Computed values

GaBN2 (Pna21, No. 33) / PBE / E_form: -0.6 eV atom⁻¹
Cu3SeS5 (Cm) / r2SCAN+rVV10 / magnetization M: 0.0 μ_B/atom
calcium magnesium germanide (CaMgGe) (Pnma, No. 62) / PBE / density ρ: 3.22 g/cc / E_coh: 2.95 eV atom⁻¹ / DOS at the Fermi level: 0.04 per eV per atom
yttrium niobium molybdenum nitride (YNb2Mo2N5) (R-3m, No. 166) / PBE / density ρ: 8.07 g/cc / energy above the lowest-energy combination of other phases: 129 meV/atom / E_coh: 6.55 eV atom⁻¹ / DOS at the Fermi level: 0.44 per eV per atom
barium bismuth oxide (Ba4Bi2O) (I-42d, No. 122) / HSE06 / theoretical E_gap: 0.3 eV
Cs2NaAl3F12 (R-3m) / r2SCAN0 / theoretical E_gap: 10.9 eV
K2S2 (dipotassium disulfide) (P-62m, No. 189) / DD-r2SCANH / theoretical E_gap: 4.0 eV
SrIn2P2 (P63/mmc) / r2SCAN / density ρ: 4.77 g/cc / energy above the lowest-energy combination of other phases: -72 meV/atom / E_coh: 3.46 eV atom⁻¹
ordered PdSe0.5S1.5 (P21, No. 4) / r2SCAN+rVV10 / density ρ: 5.41 g/cc / energy above the lowest-energy combination of other phases: 13 meV/atom / E_coh: 3.80 eV atom⁻¹
yttrium zinc nitride (YZn3N3) (R3m, No. 160) / HSE06 / E_form: -0.5 eV atom⁻¹
lithium copper oxide (LiCu3O3) (P4/mmm, No. 123) / r2SCAN / magnetization M: 0.0 μ_B/atom
TlSe-type TlInS2 (I4/mcm) / G0W0 with spin-orbit coupling / theoretical E_gap: 1.7 eV [lab value: TlInS2 (layered, C2/c): band gap = 2.28 eV (fundamental absorption edge)]